Simulation summary

hcp silver(11-20) (space group P6_3/mmc), film thickness 8.8 Å / MS2 (remark: doubtful) / density of electronic states g(E) within roughly 0.2 eV on either side of the Fermi level 0.203 states/eV per atom
Br1 Cs3 I2(110) (space group P4/mmm), film thickness 12.5 Å / HSE06@PBE / computed direct band gap 4.590 eV
CsCl-type cesium iodide(110), film thickness 16.5 Å / PET-OMAD-S (machine-learned potential) / surface energy γ 0.1 J m⁻²
C1 N1 Nb2 (space group Pmm2), neutral vacancy on the Nb sublattice (V_Nb) (next to 4 C and 2 N), 32-atom supercell, referenced to the pure elements / AM05 (remark: doubtful: it includes the strain energy of another functional's geometry) / defect formation enthalpy ΔHf 4.9 eV
ferroelectric LiTaO3 (space group R3c), (11-20) surface, 5.1 Å film / GGA-PBE / computed band gap Eg 3.8 eV; vs lab value: bulk LiTaO3 (R3c): band gap 4.7 eV
ordered W0.5Mo0.5Se2 (space group Pmma) / GLLB-SC / computed direct band gap 1.440 eV; vs lab value: W0.5Mo0.5Se2 (alloy, P63/mmc): smallest direct gap 1.56 eV (optical absorption at room temperature)
A-type scandium oxide(0001), film thickness 11.1 Å / LDA / computed band gap Eg 3.8 eV; vs lab value: bulk Sc2O3 (Ia-3): band gap 5.7 eV
Pt2AuAg (space group P2/m) / LAK / density of electronic states g(E) within roughly 0.4 eV on either side of the Fermi level 0.449 states/eV per atom
Cd3MgZn2O6 (space group P31m), (10-10) surface, 5.1 Å film / LDA (remark: doubtful: it includes the strain energy of another functional's geometry) / surface energy γ 1.2 J m⁻²
Sb2Te3 (antimony telluride) (space group R-3m) / LAK / computed band gap Eg 0.0 eV; vs lab value: band gap 0.28 eV
Ge3 Si5 Sn6 (space group Cm) / MACE-MPA-0 (machine-learned potential) / G_VRH 22.24 GPa / Young's modulus (Voigt–Reuss–Hill average) 58.96 GPa / Poisson's ratio (Voigt–Reuss–Hill average) 0.326 / estimated Vickers hardness (empirical correlation) 3.358 GPa
Al1 Ga2 P2 Sb1 (space group P3m1), neutral antisite Sb on the Al sublattice (Sb_Al), 24-atom supercell, referenced to the pure elements / MACE-MPA-0 (machine-learned potential) / defect formation enthalpy ΔHf 2.1 eV